Calculated properties

r2SCAN gives rhombohedral PdAgH (space group No. 160) an atomic volume of 12.2 A^3/atom.
r2SCAN+rVV10 predicts that hexagonal CsTaS3 (space group No. 186) has an atomic volume of 27.5 A^3/atom.
r2SCAN+rVV10 gives umangite (Cu3Se2) an atomic volume of 17.1 A^3/atom. In the lab, it shows a volume of 17.56 Å³/atom (diffraction).
r2SCAN+rVV10 predicts that BaPdSi (space group P213) has an atomic volume of 24.7 A^3/atom.
r2SCAN+rVV10 gives rhombohedral Sc2PCl2 (space group No. 166) an atomic volume of 21.1 A^3/atom.
HSE06 gives tetragonal GeSiO4 (space group No. 113) an atomic volume of 8.5 A^3/atom.
r2SCAN predicts that tetragonal MnRhAs (space group No. 129) has an atomic volume of 15.4 A^3/atom. Measurements on MnRhAs (P-62m) find a volume of 15.02 Å³/atom (diffraction).
r2SCAN gives hexagonal Li2PtSi (space group No. 194) an atomic volume of 15.2 A^3/atom.
r2SCAN gives RhH (space group Fm-3m) an atomic volume of 8.2 A^3/atom.
r2SCAN predicts that hexagonal SrYPt2As2 (space group No. 194) has an atomic volume of 22.0 A^3/atom.
r2SCAN+rVV10 predicts that tetragonal Cs3LaI4Br2 (space group No. 84) has an atomic volume of 46.1 A^3/atom.
r2SCAN gives rock-salt HfC (space group Fm-3m) an atomic volume of 12.5 A^3/atom.
r2SCAN+rVV10 predicts that CsRbPb2Br6 (space group Pm) has an atomic volume of 38.8 A^3/atom.
r2SCAN predicts that trigonal GaAl2N3 (space group No. 156) has an atomic volume of 10.7 A^3/atom.
r2SCAN gives orthorhombic CaNi2Si (space group No. 63) an atomic volume of 16.7 A^3/atom. Experiment gives CaNi2Si (P63/mmc) a volume of 17.16 Å³/atom (diffraction).
r2SCAN gives hexagonal Mg2TiB6 (space group No. 191) an atomic volume of 9.2 A^3/atom.
r2SCAN gives Ni3PbBiS2 (space group R-3m) an atomic volume of 17.7 A^3/atom.
r2SCAN gives rhombohedral Li3PtSi (space group No. 160) an atomic volume of 13.8 A^3/atom.
r2SCAN+rVV10 gives rhombohedral K4NaBi2 (space group No. 166) an atomic volume of 40.1 A^3/atom.
r2SCAN predicts that monoclinic KCO2(NO3) (space group No. 6) has an atomic volume of 16.9 A^3/atom.
r2SCAN+rVV10 predicts that orthorhombic Na2BaNiSi3 (space group No. 63) has an atomic volume of 23.6 A^3/atom.
r2SCAN predicts that cubic Be5Zn (space group No. 216) has an atomic volume of 9.0 A^3/atom.
r2SCAN predicts that Li2Ti3ReSi3 (space group Amm2) has an atomic volume of 14.4 A^3/atom.
PBEsol predicts that tetragonal BaMg2Cu4Ge2 (space group No. 123) has an atomic volume of 17.6 A^3/atom.